Simulation summary

DFT (LDA) gives half-Heusler ZrCoSb (remark: without LO-TO splitting) a highest phonon wavenumber at q = 0 (without LO–TO splitting) of 245 cm-1.
DFT-PBEsol predicts that SnSiO4 (Cmmm) (remark: doubtful: two programs disagree under PBEsol; without LO-TO splitting) has a highest phonon wavenumber at q = 0 (without LO–TO splitting) of 826 cm-1.
PET-MAD-S 1.6 (machine-learned potential) gives B1 ScN (under biaxial strain of +2% in the (111) plane) (remark: without LO-TO splitting) a highest phonon wavenumber at q = 0 (without LO–TO splitting) of 333 cm-1. In the lab, ScN (Fm-3m) shows a highest zone-centre phonon of 340.7 cm⁻¹ (film, spectroscopic ellipsometry).
PET-OMAD-S (machine-learned potential) gives TiVGe2Si2 (F222) (remark: without LO-TO splitting) a highest phonon wavenumber at q = 0 (without LO–TO splitting) of 421 cm-1.
PET-OMat-S (machine-learned potential) predicts that palladium silicide (Pd2Si) (Fm-3m) (under biaxial strain of +0.5% in the (001) plane) (remark: without LO-TO splitting) has a highest phonon wavenumber at q = 0 (without LO–TO splitting) of 306 cm-1.
PET-OMAD-S (machine-learned potential) predicts that lithium bismuth selenide (LiBiSe3) (R-3c) (remark: without LO-TO splitting) has a highest phonon wavenumber at q = 0 (without LO–TO splitting) of 379 cm-1.
DFT-PBEsol predicts that InGaAs2 (P3m1) (on the lattice of InGaP2) (remark: without LO-TO splitting) has a highest phonon wavenumber at q = 0 (without LO–TO splitting) of 287 cm-1.
DFT-PBEsol predicts that strontium zinc nitride (Sr2ZnN2) (I4/mmm) (remark: without LO-TO splitting) has a highest phonon wavenumber at q = 0 (without LO–TO splitting) of 663 cm-1.
DFT-PBE predicts that barium titanium tin oxide (Ba2TiSnO6) (P4/mmm) (remark: without LO-TO splitting) has a highest phonon wavenumber at q = 0 (without LO–TO splitting) of 693 cm-1.
PET-OMat-S+D3(BJ) (machine-learned potential) gives barium niobium tantalum oxide (BaNb2Ta2O11) (R-3m) (remark: without LO-TO splitting) a highest phonon wavenumber at q = 0 (without LO–TO splitting) of 973 cm-1.
PBE+D3(BJ) predicts that cubic CeO2 (remark: without LO-TO splitting) has a highest phonon wavenumber at q = 0 (without LO–TO splitting) of 409 cm-1. In the lab, it shows a highest zone-centre phonon of 462 cm⁻¹ (cubic fluorite, powder, Raman spectroscopy).
PET-OMat-S (machine-learned potential) predicts that cadmium mercury zinc telluride (CdHgZn3Te5) (Cm) (remark: without LO-TO splitting) has a highest phonon wavenumber at q = 0 (without LO–TO splitting) of 171 cm-1.
DFT (LDA) gives Zr3Te2S (R32) (remark: without LO-TO splitting) a highest phonon wavenumber at q = 0 (without LO–TO splitting) of 265 cm-1.
MACE-MPA-0 (machine-learned potential) gives TaTiRu2 intermetallic (P4/mmm) (remark: without LO-TO splitting) a highest phonon wavenumber at q = 0 (without LO–TO splitting) of 269 cm-1.
DFT (LDA) predicts that SiSn (P63mc) (+1% biaxial strain in the (0001) plane) (remark: without LO-TO splitting) has a highest phonon wavenumber at q = 0 (without LO–TO splitting) of 345 cm-1.
PET-MAD-S 1.6 (machine-learned potential) gives InGaP2 (P-4m2) (on the lattice of InGaAs2) (remark: without LO-TO splitting) a highest phonon wavenumber at q = 0 (without LO–TO splitting) of 297 cm-1. Experiment gives unstrained InGaP2 (alloy, F-43m) a highest zone-centre phonon of 372 cm⁻¹ (infrared transmission).
DFT-PBE gives CsKPdF6 (F-43m) (remark: doubtful; without LO-TO splitting) a highest phonon wavenumber at q = 0 (without LO–TO splitting) of 561 cm-1.
optB86b-vdW gives zinc-blende SiGe (F-43m) (remark: without LO-TO splitting) a highest phonon wavenumber at q = 0 (without LO–TO splitting) of 399 cm-1. In experiments on Si0.5Ge0.5 (diamond-type random alloy, Fd-3m), the highest zone-centre phonon is 490 cm⁻¹ (film, 300 K, Raman scattering).
DFT-PBE gives KYS2 (R-3m) (+3% uniaxial strain along [1-100]) (remark: without LO-TO splitting) a highest phonon wavenumber at q = 0 (without LO–TO splitting) of 259 cm-1.
PET-MAD-S 1.6 (machine-learned potential) gives Cs3Na2Br5 (I4/mmm) (remark: without LO-TO splitting) a highest phonon wavenumber at q = 0 (without LO–TO splitting) of 159 cm-1.
DFT-PBE gives HfSnO4 (Cmmm) (+1.5% shear strain between [010] and [001]) (remark: without LO-TO splitting) a highest phonon wavenumber at q = 0 (without LO–TO splitting) of 725 cm-1.
PET-OMat-S (machine-learned potential) predicts that Pt3Ni3Pb2 (P-4m2) (remark: without LO-TO splitting) has a highest phonon wavenumber at q = 0 (without LO–TO splitting) of 177 cm-1.
DFT (LDA) gives indium aluminum antimonide (InAl2Sb3) (I-4m2) (remark: without LO-TO splitting) a highest phonon wavenumber at q = 0 (without LO–TO splitting) of 327 cm-1.
PET-OMat-S (machine-learned potential) gives sodium titanium molybdenum oxide (Na2TiMoO6) (Pmm2) (remark: without LO-TO splitting) a highest phonon wavenumber at q = 0 (without LO–TO splitting) of 797 cm-1.